DFT results

We ran LDA on wurtzite magnesium telluride(11-20) (P6₃mc, hexagonal) (4.6 Å slab) and found that its ionization potential (IP) is 6.13 eV.

We ran r2SCAN+rVV10 on a selenium substitutional on iodine in orthorhombic thallium iodide (Cmcm, orthorhombic) (site fraction 1/12) and found that its computed largest spacing between adjacent energy levels near the Fermi level is 1.981 eV and its computed energy gap between occupied and unoccupied states is 0.000 eV. Measurements on undoped TlI (Cmcm) find a band gap of 2.87 eV (single crystal, 2 K, polarised reflectance).

When an antimony substitutional on lead in rock-salt lead selenide (site fraction 1/16) is calculated with PBEsol (remark: doubtful: it includes the strain energy of another functional's geometry), the substitution energy E_sub is 1.14 eV.

When the (001) surface of In (Im-3m) (11.2 Å film) is calculated with r2SCAN+D4, the γ_surf is 0.53 J/m^2. In experiments on In (I4/mmm), the mean surface energy is 0.63 J/m² (generally measured just below the melting point).

We ran HSE03 on rhombohedral B₂NP(11-20) (R3m, rhombohedral) (5.8 Å slab) (remark: doubtful: the cells may differ in a second way, such as a distortion that only some of them made, so their differences needn't come from the stated change) and found that its computed electronic band gap is 1.80 eV.

When the neutral vacancy in fcc nickel (vs. pure elements, 27 atoms/cell) is calculated with PBE, the formation energy E_f is 1.54 eV. When Ni (fcc, Fm-3m) is measured, the vacancy formation energy is 1.7 eV.

When rhombohedral AgIrLa₂Sb₂(11-20) (R3m, rhombohedral) (4.7 Å slab) is calculated with PBEsol (remark: doubtful: it includes the strain energy of another functional's geometry), the γ_surf is 0.85 J/m^2.

We ran HSE06@PBE on a 2D slab of tetragonal BiI₂LaO₂ (P4mm, tetragonal) (1L nanosheet) (remark: doubtful) and found that its electron affinity χ is 4.51 eV.

We ran PBEsol on a neutral manganese self-interstitial in monoclinic manganese pyrovanadate (C2/m, monoclinic) (33 atoms per supercell) and found that its net spin magnetization integrated over the cell is 37 μB and its largest single-site spin moment (m_max) is 3.736 μB.

We ran PBE on orthorhombic As₂Ga₃Sb(010) (Imm2, orthorhombic) (12.5 Å slab) and found that its average distance from each atom to its closest neighbor is 2.526 angstrom, its distance between the top and bottom atomic planes of the slab is 10.97 angstrom and its closest atom–atom distance is 2.496 angstrom.

We ran PBE on tetragonal PdRu (P4/mmm, tetragonal) and found that its orientation-averaged ρλ product is 4.118 10⁻¹⁶ Ω m², its basal-plane resistivity scaling figure of merit (ρ0λ) is 4.582 10⁻¹⁶ Ω m², its ρλ product along [001] is 3.425 10⁻¹⁶ Ω m², its mixing energy relative to Pd and Ru in the Fm-3m structure is 221.9 meV per atom, its Hill-averaged Poisson ratio is 0.296 and its longitudinal sound velocity vl (polycrystalline) is 5.684 km s⁻¹.

When Cd substituting for Al in AlIn3N4 (P-43m) (1 in 4) is calculated with PBEsol, the substitution energy E_sub is 4.86 eV.

When monoclinic AlGaInN₃(010) (Cm, monoclinic) (8.1 Å slab) is calculated with PBE, the computed electronic band gap is 1.12 eV.

When the (11-20) surface of wurtzite ZnSe (P63mc) (4.0 Å film) is calculated with PBEsol, the electron affinity χ is 3.26 eV. As measured, ZnSe (F-43m) has an electron affinity of 4.09 eV (approximate value).

We ran SCAN on MoWV2O8 (P1) (remark: doubtful: it includes the strain energy of another functional's geometry) and found that its formation energy per atom is -2.37 eV atom⁻¹.

When the (110) surface of chalcopyrite CuAlS2 (I-42d) (3.8 Å film) is calculated with r2SCAN+D3(BJ), the ionization potential (IP) is 6.08 eV.

We ran r2SCAN on a thin (111)-oriented layer of copper (with a thickness of about 8 Å) and found that its density of states N(E) averaged over approximately EF ± 0.2 eV is 0.327 states/eV per atom.

When A-cerium(III) oxide is calculated with PBEsol (remark: doubtful), the density of states N(E) averaged over approximately EF ± 0.2 eV is 1.646 states/eV per atom.

We ran LDA on monoclinic Hf₃Zr₂ (C2/m, monoclinic) and found that its density of states N(E) averaged over approximately EF ± 0.2 eV is 0.904 states/eV per atom.

We ran PW91 on β-AgLi (Pm-3m, cubic) and found that its mean atomic volume is 15.7 Å3/atom. Experimentally, it has a volume of 15.90 Å³/atom (diffraction).

When a neutral aluminum-on-arsenic antisite defect (site 3 of 7) in monoclinic Al₃As₇Ga₄ (Cm, monoclinic) (42 atoms per supercell) is calculated with PBE, the mean outward relaxation of the nearest neighbours around the defect is 0.045 angstrom and the maximum host-atom displacement is 0.090 angstrom.

We ran PBE on a tantalum substitutional on hafnium in trigonal HfN₂Nb (P3m1, trigonal) (site fraction 1/9) (remark: doubtful: it includes the strain energy of another functional's geometry) and found that its substitution energy E_sub is 1.18 eV.

We ran PBE on triclinic Br₅Cl₄Cs₃Mg₃ (P-1, triclinic) (remark: doubtful: it includes the strain energy of another functional's geometry) and found that its formation energy per atom is -1.85 eV atom⁻¹.

When rhombohedral C₃N₄Nb₂Ti₅ (R3m, rhombohedral) is calculated with PBE, the density of states N(E) averaged over approximately EF ± 0.4 eV is 0.350 states/eV per atom.

When monoclinic Ge₂Pd₃PtSi₂ (Pm, monoclinic) is calculated with PET-MAD-S 1.6 (machine-learned potential), the VRH shear modulus G is 60.65 GPa, the VRH-averaged elastic modulus E is 159.1 GPa, the ω_max(Γ) of the simulation cell is 338.6 cm^-1 and the alloy formation enthalpy from the Pmc21 parent compounds Pt₂GeSi and Pd₂GeSi is -15.74 meV per atom.

When tetragonal As₂BaCr₂(101) (I4/mmm, tetragonal) (11.5 Å slab) is calculated with PBEsol (remark: not the ground state), the vacuum work function is 4.06 eV.

We ran PBEsol on orthorhombic silver copper sulfide(010) (Cmcm, orthorhombic) (6.7 Å slab) and found that its electron affinity χ is 4.49 eV.

When hexagonal barium disilicide(11-20) (P6/mmm, hexagonal) (8.2 Å slab) is calculated with SevenNet-0 (machine-learned potential), the γ_surf is 0.30 J/m^2.

When the (11-20) surface of CoAuAl3 (P3m1) (4.1 Å film) is calculated with PET-OMat-S (machine-learned potential), the γ_surf is 1.27 J/m^2.

We ran PBEsol on a neutral oxygen interstitial in triclinic HfSi₄Ti (P-1, triclinic) (36 atoms per supercell) and found that its maximum host-atom displacement is 0.272 angstrom.

When the (110) surface of LiAsSe2 (C2/m) (16.2 Å film) is calculated with r2SCAN, the electron affinity χ is 4.82 eV.

We ran r2SCAN on a (001) film of NbC (about 9 Å thick, with Hf for the outermost Nb) and found that its computed electronic band gap is 0.00 eV.